Simulation summary

Experiment gives SiO2 (phase not stated) a band gap of 9.0 eV (indirect). At the PBE level, SiO2 (C2/c, No. 15) shows a computed band gap of 5.6 eV. Measurements on Ba2BiTaO6 (R-3) find a band gap of 3.2 eV (film, 40 nm, optical absorption). At the HSE06 level, rhombohedral Ba2BiTaO6 ((0001) biaxial strain, ε = +1%) shows a computed band gap of 3.6 eV. According to GW (G0W0 from PBE), ordered AlSe0.5S0.5 (P-6m2, No. 187) ((0001)-plane biaxial strain: +2.25%, cell clamped out of plane) has a computed band gap of 2.2 eV. According to PBE, α-CsSnBr3 has a computed band gap of 0.4 eV. At the HSE06 level, an isolated sheet of GeSb2Se4 shows a computed band gap of 0.3 eV. According to PBEsol, Ag2CuSn (P2_1/m, No. 11) ((010)-plane biaxial strain: -2.25%, cell clamped out of plane) has a computed band gap of 0.0 eV. At the PBEsol level, Ba3SnTi2O9 (P4/mmm, No. 123) (at 4 GPa) shows a computed band gap of 1.7 eV. According to PBE+D3(BJ), an isolated sheet of GaTe (+1.5% in-plane biaxial strain) has a computed band gap of 1.4 eV. According to HSE06@PBE, MgSiAs2O8 (Amm2) has a computed band gap of 4.2 eV. According to PBE, YGa3O6 (R3, No. 146) has a computed band gap of 2.7 eV. Experiment gives unstrained SmOCl (tetragonal layered, DyOCl-type, P4/nmm) an optical gap of 4.74 eV (powder, diffuse reflectance spectroscopy). At the PBEsol level, matlockite-type SmOCl ((110) biaxial strain, ε = -0.8%) shows a computed band gap of 0.0 eV. According to HSE06@PBE, Al2GeSiO7 (Cm) has a computed band gap of 5.3 eV. According to PBE, Y3Sc3InN7 (R3m) has a computed band gap of 0.4 eV. According to r2SCAN, Sr2AlBiO6 (Fm-3m) (remark: doubtful) has a computed band gap of 0.8 eV. In experiments on KInSe2 (C2/c), the band gap is 2.71 eV (film, UV/visible spectroscopy). According to HSE06@PBE, KInSe2 (I-42d) (+2% biaxial strain in the (001) plane, other dimensions held) has a computed band gap of 2.0 eV. At the LDA level, MnCoNi6 (P4/mmm, No. 123) ((001) biaxial strain, ε = +0.8%) shows a computed band gap of 0.0 eV. Experiment gives Si0.5Ge0.5 (alloy, amorphous) an optical gap of 1.45 eV (film, hydrogenated a-Si,Ge:H, about 50 at.% Ge, glow discharge, Tauc plot). At the PBE level, ordered Si0.5Ge0.5 (Pmma, No. 51) shows a computed band gap of 0.4 eV. At the PBE+D2 level, ordered InSe0.5S0.5 (P2_1/m, No. 11) shows a computed band gap of 0.7 eV. At the rSCAN level, Ba3PbF8 (Pm-3m, No. 221) shows a computed band gap of 5.8 eV. According to revPBE, Hf2TiMoSi4 (Pm, No. 6) has a computed band gap of 0.0 eV. At the PBEsol level, MgCd2ZnO4 (Cm, No. 8) (at 10 GPa) shows a computed band gap of 0.4 eV. Measurements on unstrained KTaO3 (perovskite, Pm-3m) find a band gap of 3.5 eV. According to PBE, perovskite KTaO3 ((111)-plane biaxial strain: +2.4%, cell clamped out of plane) has a computed band gap of 2.0 eV. According to r2SCAN, Si2CGe (Pm, No. 6) has a computed band gap of 0.0 eV. Experiment gives unstrained CaTiO3 (orthorhombic perovskite, Pnma) a band gap of 3.5 eV. At the PBEsol level, orthorhombic perovskite CaTiO3 ((001) biaxial strain, ε = +1%) shows a computed band gap of 2.4 eV.